At the optB88-vdW level, hexagonal Ag15Pt (No. 187) shows a mean density of states in a window of roughly ±0.4 eV centred on E_F of 0.292 states/eV per atom. At the PBEsol+SOC level, trigonal HfSe8Sn3 (No. 164) (in the VSn3Se8 lattice) shows a mean density of states in a window of roughly ±0.4 eV centred on E_F of 0.221 states/eV per atom. According to r2SCAN, MnFe8Ni3 (Pmmm) has a mean density of states in a window of roughly ±0.4 eV centred on E_F of 0.646 states/eV per atom, a spin polarization P close to the Fermi level of -56.11 %, a modulus of rigidity (Hill average) of 84.55 GPa, a Young's modulus (Voigt–Reuss–Hill average) of 218.9 GPa, a largest local magnetic moment (spin contribution) of 3.540 Bohr magnetons and an isotropic Poisson ratio (VRH) of 0.294. At the LAK level, G-phase Al12Mn shows a mean density of states in a window of roughly ±0.4 eV centred on E_F of 0.253 states/eV per atom. At the TASK level, trigonal ordered HfSe1.75Te0.25 (No. 156) ((0001) biaxial strain, ε = -3%) shows a mean density of states in a window of roughly ±0.4 eV centred on E_F of 0.134 states/eV per atom. According to r2SCAN+SOC, monoclinic TaV4Zr (No. 8) has a mean density of states in a window of roughly ±0.4 eV centred on E_F of 1.480 states/eV per atom. According to SOGGA, Mn2NiPdAl4 (Pmmm) (+4.5% biaxial strain in the (001) plane) has a mean density of states in a window of roughly ±0.4 eV centred on E_F of 0.516 states/eV per atom, a spin polarization P close to the Fermi level of -19.47 % and a largest local magnetic moment (spin contribution) of 2.365 Bohr magnetons. According to r2SCAN, TiCr2AlC2 (P63/mmc) (-1% uniaxial strain along [0001]) has a mean density of states in a window of roughly ±0.4 eV centred on E_F of 0.508 states/eV per atom, a spin polarization P close to the Fermi level of 32.48 % and a largest local magnetic moment (spin contribution) of 1.596 Bohr magnetons. According to PBEsol, NbWOs6 (P-3m1) has a mean density of states in a window of roughly ±0.4 eV centred on E_F of 0.902 states/eV per atom. At the r2SCAN level, tetragonal Mn3Nb2Ta (No. 139) (I4/mmm site ordering, fraction of unlike pairs = 67%) shows a mean density of states in a window of roughly ±0.4 eV centred on E_F of 0.316 states/eV per atom and a relative energy vs. P4/mmm ordering of 0.493 meV/atom. At the r2SCAN+D3(BJ) level, orthorhombic Pt6Ti5W (No. 65) (in the WRu6Ti5 lattice) shows a mean density of states in a window of roughly ±0.4 eV centred on E_F of 0.843 states/eV per atom. At the r2SCAN level, monoclinic ordered Hf0.25Ti0.75Se2 (No. 12) ((001) biaxial strain, ε = -0.75%) (remark: doubtful: the average over energy may be far from the value at the Fermi level itself, and can even change the other way) shows a mean density of states in a window of roughly ±0.4 eV centred on E_F of 0.195 states/eV per atom. At the r2SCAN level, ZrMn6Ge6 (P6/mmm) (spins 120° order) shows a mean density of states in a window of roughly ±0.4 eV centred on E_F of 0.534 states/eV per atom and a largest local magnetic moment (spin contribution) of 3.148 Bohr magnetons. Experiment gives ZrMn6Ge6 (P6/mmm) an ordered moment of 2.15 μB (for Mn, 2 K, neutron powder diffraction). According to PBEsol, U2Ni3Al (P63/mmc) has a mean density of states in a window of roughly ±0.4 eV centred on E_F of 1.794 states/eV per atom, a spin polarization P close to the Fermi level of 17.94 % and a largest local magnetic moment (spin contribution) of 0.808 Bohr magnetons. At the HSE06 level, orthorhombic Al3Ba7O2 (No. 65) shows a mean density of states in a window of roughly ±0.4 eV centred on E_F of 0.518 states/eV per atom. At the LDA level, orthorhombic MoSiZr (No. 62) ((100) biaxial strain, ε = +2%) shows a mean density of states in a window of roughly ±0.4 eV centred on E_F of 0.510 states/eV per atom. According to AM05, monoclinic ordered HfSSe0.5Te0.5 (No. 11) (in the Pt2S2SeTe lattice) has a mean density of states in a window of roughly ±0.4 eV centred on E_F of 0.387 states/eV per atom. At the r2SCAN level, cubic Ni3S4 (No. 227) (at 12 GPa) shows a mean density of states in a window of roughly ±0.4 eV centred on E_F of 0.548 states/eV per atom. According to rev-vdW-DF2, monoclinic CoS2Ta (No. 14) (at 6 GPa) has a mean density of states in a window of roughly ±0.4 eV centred on E_F of 0.687 states/eV per atom, a spin polarization P close to the Fermi level of -18.18 % and a largest local magnetic moment (spin contribution) of 0.435 Bohr magnetons. According to vdW-DF-C09, Pt4S5Te3 (Pm) has a mean density of states in a window of roughly ±0.4 eV centred on E_F of 0.289 states/eV per atom. According to BEEF-vdW, tetragonal Ni4O4STe3 (No. 107) (spin polarisation off) has a mean density of states in a window of roughly ±0.4 eV centred on E_F of 0.709 states/eV per atom. According to r2SCAN+D3(BJ), P3Se3O2 (I4/mmm) has a mean density of states in a window of roughly ±0.4 eV centred on E_F of 0.137 states/eV per atom. At the SOGGA level, trigonal ordered ZrSe0.5S0.5 (No. 164) shows a mean density of states in a window of roughly ±0.4 eV centred on E_F of 0.417 states/eV per atom. At the PBEsol level, hexagonal S2Sc6Zn (No. 189) (P-62m site ordering, fraction of unlike pairs = 67%) shows a mean density of states in a window of roughly ±0.4 eV centred on E_F of 1.081 states/eV per atom and a total energy with respect to the P-62m configuration with 0% unlike-atom pairs of -35.19 meV/atom. At the HSE12 level, orthorhombic La2NiP (No. 62) shows a mean density of states in a window of roughly ±0.4 eV centred on E_F of 0.481 states/eV per atom. At the r2SCAN level, In3N2Sb (P31m) (+1% uniaxial strain along [0001]) shows a mean density of states in a window of roughly ±0.4 eV centred on E_F of 0.202 states/eV per atom, a strain energy of 0.872 meV/atom and a uniaxial stress (tension positive) of 1.266 GPa. According to r2SCAN, orthorhombic CuHfSi (No. 62) has a mean density of states in a window of roughly ±0.4 eV centred on E_F of 0.388 states/eV per atom. At the WC level, CoNi5S8 (F-43m) (+2.4% uniaxial strain along [110], other dimensions held) shows a mean density of states in a window of roughly ±0.4 eV centred on E_F of 0.612 states/eV per atom. According to PBEsol, monoclinic In2Ru8Sc5Zr (No. 10) has a mean density of states in a window of roughly ±0.4 eV centred on E_F of 0.818 states/eV per atom, a modulus of rigidity (Hill average) of 72.26 GPa, a Young's modulus (Voigt–Reuss–Hill average) of 189.9 GPa, an isotropic Poisson ratio (VRH) of 0.314, a longitudinal wave velocity of the polycrystalline aggregate of 5.517 km s⁻¹ and an aggregate shear-wave velocity V_S of 2.873 km s⁻¹. According to rMS-RPBEl, trigonal CGe3Sn8 (No. 156) has a mean density of states in a window of roughly ±0.4 eV centred on E_F of 0.165 states/eV per atom. According to r2SCAN, trigonal C4HfSi2W (No. 156) (P3m1 site ordering, fraction of unlike pairs = 20%) has a mean density of states in a window of roughly ±0.4 eV centred on E_F of 0.336 states/eV per atom. At the PBEsol level, orthorhombic AlPd2Pt (No. 69) shows a mean density of states in a window of roughly ±0.4 eV centred on E_F of 0.589 states/eV per atom.